Benchmark for C7H6N4Zn (C2/c)

Volume: experiment: 12.12 Å³/atom (298 K, diffraction) | calculated: r2SCAN+rVV10 11.68 Å³/atom